Sr4CdHgAs4 (space group Cm), +0.5% (001) biaxial strain by PET-OMat-S (machine-learned potential) => volume 29.7 Å³ per atom
NaAsS2 (space group Pm) by r2SCAN+rVV10 => volume 21.9 Å³ per atom [observed: NaAsS2 (P21/c): volume = 23.13 Å³/atom (diffraction)]
La2Y2Ge2O (space group I4/mmm) by DFT (r2SCAN) => volume 24.4 Å³ per atom
Cs2LiScCl6 (space group Fm-3m) by hybrid DFT (HSE06) => volume 27.6 Å³ per atom [observed: Cs2LiScCl6 (R-3m): volume = 27.66 Å³/atom (diffraction)]
MnCo2Al (space group Fm-3m), -1.2% (111) biaxial strain by DFT (r2SCAN) => volume 11.1 Å³ per atom
Sc3Pb2 (space group R-3m) by r2SCAN+rVV10 => volume 26.4 Å³ per atom
PbGe3 (space group I-42d) by SevenNet-l3i5 (machine-learned potential) => volume 28.3 Å³ per atom
ZnMn4S2Te3 (space group R3m) by DFT (r2SCAN) => volume 27.3 Å³ per atom